First-principles data

| crystal | space group | case | functional | remark | result | experiment |
|---|---|---|---|---|---|---|
| GaAlSb2 | Cm | Cm order with 56% unlike pairs | SCAN | doubtful: it includes the strain energy of another functional's geometry | formation energy -0.2 eV/atom | - |
| MgBaSTe | No. 160 | - | SevenNet-l3i5+D3(BJ) (machine-learned potential) | - | G_VRH 12.56 GPa; polycrystalline Young's modulus (Hill) 34.65 GPa; elastic constant C11 60.38 GPa; elastic constant C12 47.75 GPa; elastic constant C13 35.87 GPa; elastic constant C33 69.14 GPa | - |
| HgSO4 | No. 31 | - | PW91 | doubtful | hole effective mass (harmonic mean over directions) 1.500 mₑ | - |
| cinnabar HgTe | No. 152 | - | revPBE | - | compression modulus 23 GPa | HgTe (zincblende, F-43m): bulk modulus = 47.5 GPa (low-temperature limit) |
| Ga2YLaO6 | No. 155 | on the lattice of LaYAl2O6 | PBEsol | - | nearest-neighbor distance averaged over all atoms 1.980 angstrom; ⟨d⟩ from the Ga site to its 6 NNs 1.913 angstrom | - |
| Fe4Ir4La3B6 | No. 42 | - | r2SCAN | - | net magnetization 0.2 Bohr magnetons per atom | - |
| HgGeSb2 | No. 160 | - | MACE-MPA-0 (machine-learned potential) | - | lowest ω_opt(Γ) (< 0 if imaginary) 30.83 cm^-1 | - |
| LiBO2 | No. 14 | -2.25% uniaxial strain along [001], other dimensions held | LDA | - | theoretical band gap 5.7 eV | unstrained LiBO2 (P21/c): optical gap = 7.56 eV (vacuum-UV transmission cutoff) |
| TaDyO4 | No. 13 | +2% biaxial strain in the (010) plane, other dimensions held | PBEsol | - | nearest-neighbor distance averaged over all atoms 2.000 angstrom; shortest Dy–neighbor distance in the first coordination shell 2.326 angstrom; distance from dysprosium to the furthest atom in its first coordination sphere 2.556 angstrom | - |
| rock-salt BaO | No. 225 | - | PBE | - | G_VRH 35.39 GPa; polycrystalline Young's modulus (Hill) 90.77 GPa; elastic constant C11 116.4 GPa; elastic constant C12 46.05 GPa; elastic constant C44 35.54 GPa | shear modulus = 35.55 GPa (rock salt, single crystal, 298 K, Hill average from single-crystal constants, ultrasonic pulse), C11 = 126.1 GPa (experimental value quoted from Madelung's handbook), C12 = 48.1 GPa (single crystal, 293 K, ultrasonic), C44 = 34 GPa (NaCl structure) |
| AlB5N6 | No. 8 | -2.4% biaxial strain in the (100) plane | LDA | - | cell volume per atom 6 Å^3/atom | - |
| NbZrF6 | No. 225 | +0.5% biaxial strain in the (111) plane | SevenNet-l3i5 (machine-learned potential) | - | strain energy 0.068 meV/atom; direction-averaged in-plane stress σip (positive for tension) 0.122 GPa | - |